Calculated properties

YSc2N3 (P-3m1) / r2SCANh / calculated minimum vertical gap between the valence and conduction bands: 1.71 eV / mass density: 4.93 g/cm³ / energy relative to the most stable decomposition products: 56 meV/atom
CaZn2As2 (P-3m1) / HSE06 / calculated minimum vertical gap between the valence and conduction bands: 1.32 eV / calculated SOC-corrected band gap: 1.19 eV
K2MnTe2 (Ibam) / HSE06 / calculated minimum vertical gap between the valence and conduction bands: 3.33 eV
monoclinic Ba2BiTaO6 / r2SCAN0 / calculated minimum vertical gap between the valence and conduction bands: 4.54 eV / mass density: 8.13 g/cm³ / energy relative to the most stable decomposition products: 22 meV/atom [lab value: Ba2BiTaO6 (R-3): band gap = 3.2 eV (film, 40 nm, optical absorption)]
Ca2MoO4 (Pbam) / HSE06 / calculated minimum vertical gap between the valence and conduction bands: 1.92 eV / mass density: 4.51 g/cm³ / energy relative to the most stable decomposition products: 35 meV/atom
Y2FeCrO6 (P21/c) / r2SCAN+U / calculated minimum vertical gap between the valence and conduction bands: 2.40 eV
BrF5 (Cmc21) / HSE06+D3 / calculated minimum vertical gap between the valence and conduction bands: 5.87 eV / calculated SOC-corrected band gap: 5.76 eV / mass density: 3.02 g/cm³ / energy relative to the most stable decomposition products: -126 meV/atom [lab value: density = 3.09 g/cm³ (212 K)]
BaAu2SnS4 (I222) / HSE06 / calculated minimum vertical gap between the valence and conduction bands: 1.85 eV
Zn5Se4S (R3m) / HSE06 / calculated minimum vertical gap between the valence and conduction bands: 2.40 eV / calculated SOC-corrected band gap: 2.26 eV [lab value: ZnS0.2Se0.8 (P63mc): band gap = 2.84 eV (nanostructure, UV-vis absorption edge)]
wurtzite-stannite Cu2ZnSiSe4 / HSE06 / calculated minimum vertical gap between the valence and conduction bands: 1.68 eV [lab value: smallest direct gap = 2.35 eV (wurtz-stannite, 300 K)]
CaCr(PO4)2 (C2/m) / r2SCAN+U / calculated minimum vertical gap between the valence and conduction bands: 0.41 eV
La3MoO6 (R-3) / r2SCAN+U / calculated minimum vertical gap between the valence and conduction bands: 2.96 eV
Cs2PdBi2 (Cmcm) / HSE06 / calculated minimum vertical gap between the valence and conduction bands: 1.29 eV / mass density: 6.19 g/cm³ / energy relative to the most stable decomposition products: -59 meV/atom
sulvanite Cu3NbS4 (P-43m) / r2SCAN / calculated minimum vertical gap between the valence and conduction bands: 2.26 eV
Mn7F16 (R-3) / r2SCAN+U / calculated minimum vertical gap between the valence and conduction bands: 1.18 eV
KBaYB6O12 (R3) / HSE06 / calculated minimum vertical gap between the valence and conduction bands: 7.14 eV